Calculations on Pb3Zr2HfO9 [P3m1] with MS2 yield a theoretical E_gap of 3.15 eV.
Calculations on rhombohedral Hg7 S5 Te2 [#160] (constrained to the Cd₇S₅Te₂ lattice) with LDA yield a theoretical E_gap of 0.00 eV.
With HSE12s, we obtain for tetragonal Cu1 In1 Pd2 [#123] a theoretical E_gap of 0.00 eV.
With HISS, we obtain for In2SnPb [F222] a theoretical E_gap of 0.00 eV.
Calculations on rhombohedral O3 Rb1 Ta1 [#148] (constrained to the KTaO₃ lattice) with TASK yield a theoretical E_gap of 5.64 eV.
With HSE06, we obtain for In2GaP2As [Cm] (on the lattice of In2GaP2Sb) a theoretical E_gap of 0.69 eV.
With HSEsol, we obtain for orthorhombic Nb3 Ta2 [#69] a theoretical E_gap of 0.00 eV.
With BEEF-vdW, we obtain for LaIrSi [P4/nmm] a theoretical E_gap of 0.00 eV. In experiments on LaIrSi (P213), the band gap is 0 eV (a metal, no gap).
With HSE06, we obtain for rhombohedral Cd1 Ga4 Sb4 Te1 [#160] (constrained to the CdGa₄Sb₄Se lattice) a theoretical E_gap of 0.88 eV. In the lab, unstrained Cd1 Ga4 Sb4 Te1 (alloy, F-43m) shows a band gap of 0.8 eV (300 K, handbook value).
With HISS, we obtain for monoclinic Hf1 S2 Se2 Sn1 [#5] a theoretical E_gap of 1.35 eV.
With HSE06, we obtain for SrSc3Zn2 [P4/mmm] a theoretical E_gap of 0.00 eV.
With r²SCAN, we obtain for trigonal Ba1 Bi1 O6 P1 [#149] a theoretical E_gap of 1.96 eV.